Y₂Se₂S (space group Pmmm); hybrid DFT (HSE06); cell volume per atom: 28.5 Å³/atom
MoSi2-type Hf₂Cu; DFT (PBE); cell volume per atom: 18.9 Å³/atom [expt.: volume 18.64 Å³/atom (diffraction)]
KLiP2O6 (space group C2); DFT (r2SCAN); cell volume per atom: 13.7 Å³/atom [expt.: KLiP2O6 (P21/c): volume 13.83 Å³/atom (diffraction)]
Ca₂Mn₃O₈ (space group C2/m); r²SCAN+U; cell volume per atom: 11.5 Å³/atom [expt.: volume 11.53 Å³/atom (diffraction)]
CsFeO₂ (space group P4₁2₁2); PBE+U; cell volume per atom: 19.3 Å³/atom
Ti₂MoTe₂ (space group I4/mmm); r²SCAN+rVV10; cell volume per atom: 21.2 Å³/atom
KCd₄Bi₃ (space group R-3m); DFT (r2SCAN); cell volume per atom: 33.2 Å³/atom
Li₂Mn₃B₂O₇ (space group Cc); DFT (r2SCAN); cell volume per atom: 9.5 Å³/atom
Ca₂Co₃Fe₂O₁₀ (space group P1); PBE+U; cell volume per atom: 11.7 Å³/atom
CsSrTaO₄ (space group P2₁2₁2₁); DFT (r2SCAN); cell volume per atom: 18.5 Å³/atom
BeGa₂SnAs₄ (space group I-4); DFT (r2SCAN); cell volume per atom: 22.5 Å³/atom
Ti3ZnC2 (space group P63/mmc); DFT (r2SCAN); cell volume per atom: 12.6 Å³/atom
IrGe4 (space group P3121); DFT (r2SCAN); cell volume per atom: 17.5 Å³/atom
SrWO₂N (space group Imma); DFT (PBE); cell volume per atom: 12.8 Å³/atom
BaAuTeF (space group P-6m2); r²SCAN+rVV10; cell volume per atom: 25.9 Å³/atom
Zr₂Cu₃Be₁₄ (space group R3m); DFT (r2SCAN); cell volume per atom: 10.0 Å³/atom